DFT results

vdW-DF3-opt2 run on In8P7As [F-43m] finished: computed min. direct gap = 0.281 eV
r²SCAN run on orthorhombic MgZnO2 [C222, no. 21] finished: computed min. direct gap = 2.552 eV [measured: MgZnO2 (alloy, P63mc): band gap = 4.5 eV (film)]
HSE run on orthorhombic LaLu3O6 [Pmn2_1, no. 31] finished: computed min. direct gap = 3.974 eV
HISS+SOC run on CdZn3S3Te [P3m1] finished: computed min. direct gap = 0.301 eV
HSE run on tetragonal CuAl3P2Se2 [P-4m2, no. 115], -1% biaxial strain in the (001) plane finished: computed min. direct gap = 1.971 eV
HSE run on trigonal Na2CdSTe [P3m1, no. 156], +2.25% shear strain between [1-100] and [0001] finished: computed min. direct gap = 2.171 eV, elastic strain energy = 0.545 meV/atom, shear stress τ = 0.294 GPa
mBJ run on orthorhombic CSe [Pnma, no. 62], at 1.5 GPa finished: computed min. direct gap = 2.446 eV
mBJ run on GaAl2BN4 [I-42m], -1% biaxial strain in the (001) plane finished: computed min. direct gap = 4.602 eV
HSE run on orthorhombic KAlSeTe [I2_12_12_1, no. 24], +3.6% uniaxial strain along [010], other dimensions held finished: computed min. direct gap = 3.245 eV, elastic strain energy = 6.660 meV/atom, uniaxial tensile stress (negative in compression) = 1.706 GPa
HSE run on tetragonal BaBe2P2 [I4/mmm, no. 139] finished: computed min. direct gap = 0.974 eV
revPBE0 run on NaAlSi [P63/mmc] finished: computed min. direct gap = 1.732 eV
revTPSS run on KRbAg2ZrTe4 [P2] finished: computed min. direct gap = 1.536 eV
DD-r2SCANH run on triclinic Zn2Cd2SeS3 [P1, no. 1] finished: computed min. direct gap = 2.606 eV
GW (G0W0 from PBEsol) run on rhombohedral CdY2SiO6 [R-3, no. 148], on the lattice of CdLa2SiO6 finished: computed min. direct gap = 5.077 eV
GW (G0W0 from HSE06) run on monoclinic Zn3CdO2S2 [C2, no. 5], +3% biaxial strain in the (001) plane, other dimensions held finished: computed min. direct gap = 2.357 eV
evGW@r2SCAN run on tetragonal YAsO4 (yttrium orthoarsenate) [I4_1/a, no. 88], on the lattice of ScAsO4 finished: computed min. direct gap = 8.649 eV
HSE run on orthorhombic KBa2AsO5 [Immm, no. 71] finished: computed min. direct gap = 3.955 eV
HISS run on rhombohedral Rb3MoO3F3 [R3, no. 146] finished: computed min. direct gap = 6.573 eV
HSE run on Rb2SeCl4IBr [I4mm] finished: computed min. direct gap = 2.821 eV
GGA-PBEsol run on Zr4Pt3NiGe4 [R3m], on the lattice of Ti4Pt3NiGe4 finished: computed min. direct gap = 1.314 eV
evGW@r2SCAN run on orthorhombic Rb2PdF2Br2 [Pmm2, no. 25], on the lattice of Rb2PdF2Cl2 finished: computed min. direct gap = 4.985 eV
HSE run on monoclinic InGaOSe2 [Cc, no. 9] finished: computed min. direct gap = 2.382 eV
GW (G0W0 from r2SCAN) run on tetragonal Ag2ZnSnS4 (AZTS) [I-42m, no. 121], +0.5% biaxial strain in the (001) plane finished: computed min. direct gap = 1.338 eV
DSH run on monoclinic Sr4Br3Cl5 [Pm, no. 6], +1.8% shear strain between [100] and [010] finished: computed min. direct gap = 8.044 eV
TASK run on Cd2Zn2S3Te [P3m1] finished: computed min. direct gap = 0.829 eV
GW (G0W0 from r2SCAN) run on orthorhombic Mg2SnZnO4 [Pmm2, no. 25] finished: computed min. direct gap = 2.712 eV
TPSS run on 3C-carborundum finished: computed min. direct gap = 4.625 eV [measured: smallest direct gap = 6.0 eV (3C, 298 K)]
vdW-DF run on tetragonal K2PoI6 [I4/m, no. 87] finished: computed min. direct gap = 1.689 eV
DSH run on rhombohedral Zn2AlBiO6 [R3, no. 146] finished: computed min. direct gap = 3.464 eV
HISS run on wolframite indium orthotantalate finished: computed min. direct gap = 6.391 eV
HSEsol run on rhombohedral KInCl3 [R3, no. 146], +0.5% biaxial strain in the (0001) plane finished: computed min. direct gap = 3.324 eV
DD-RSH-CAM run on orthorhombic SbF3 (Swarts reagent) [Ama2, no. 40], at 1.5 GPa finished: computed min. direct gap = 7.920 eV